Calculated properties

crystal, space group, system, theory, remark, calculated Eg [eV], measured
trigonal Y₂Al₃BN₆, P3m1, lattice fixed to that of In₂Al₃BN₆, PBE0, -, 3.47, -
MnP-type nickel monosilicide, -, applied [100]–[010] shear of +3.38%, LDA, -, 0.00, "unstrained NiSi (Pnma): band gap 0 eV (metallic, no gap)"
monoclinic ordered Sb₂Se₀.₅Te₂.₅, Cm, at 3 gigapascals, r²SCAN+D3(BJ), doubtful: the gap is so narrow that the bands may be crossed or inverted, 0.06, -
scheelite-type potassium perruthenate, -, -, PBE, -, 0.00, -
orthorhombic BaHgGeSe₄, Ama2, applied [001]–[010] shear of +1.8%, r2SCAN, -, 1.64, "unstrained BaHgGeSe4 (orthorhombic, Ama2): band gap 2.49 eV"
trigonal GeInGa₃Te₇, P3m1, -, LDA, -, 0.00, -
rhombohedral ordered In₀.₅Al₀.₅Sb, R3m, -, r2SCAN, -, 0.64, -
sulvanite-type Cu3TaS4, P-43m, -, HSEsol, -, 2.93, "band gap 2.83 eV (powder, optical spectroscopy)"
trigonal InAlPAs, P3m1, under uniaxial strain of +4.5% in the [112̄0] direction, rSCAN, -, 0.88, -
hexagonal WMoSe₂Te₂, P6̄m2, -1.5% (0001) biaxial strain, optB88-vdW, -, 0.18, -
rhombohedral Li₂TaNbO₆, R3̄, under uniaxial strain of +1% in the [112̄0] direction, HSE06@PBE, -, 4.80, -
monoclinic ordered MgBr₀.₅Cl₁.₅, C2/m, -, HSE06@PBE, -, 6.47, -
trigonal WSeTe, P3̄m1, "+2% (0001) biaxial strain, out-of-plane dimension fixed", r²SCAN+D3(BJ), -, 0.65, -
orthorhombic Co₃Pd, Imm2, FM spin arrangement, PBE, -, 0.00, -
Ge2ZrTiO6, I4mm, at 15 GPa, HSE06, -, 2.30, -
rhombohedral Ga₃Al₂As₄Sb, R3m, -, r²SCAN+D4, -, 0.47, -
orthorhombic ordered Hf₀.₇₅Zr₀.₂₅O₂, Amm2, +0.8% (001) biaxial strain, HSE06@PBE, -, 6.24, -
lithiophilite (lithium manganese phosphate), -, -, PBE, not the ground state, 2.31, -
rhombohedral Sc₃AlO₆, R3, -, HSE06, -, 6.29, -
SnTe, Fm-3m, on the lattice of GeTe, r²SCAN+rVV10, -, 0.00, "unstrained SnTe (rock salt): band gap 0.18 eV (300 K, direct)"
NiAs-type manganese selenide, -, under uniaxial strain of -1% in the [11̄00] direction, PBE, -, 0.00, "unstrained MnSe (NaCl type, Fm-3m): band gap 2.5 eV"
Mo₄S₃O₅, -, 2D form, PBE0@PBE, -, 2.52, -
HfSnO4, P-4m2, at 5 GPa, r²SCAN+rVV10, -, 2.60, -
beta-silicon nitride, -, relaxed from P63/m, HSE06@PBE, -, 5.72, Si3N4 (amorphous): band gap 5.0 eV (stoichiometric)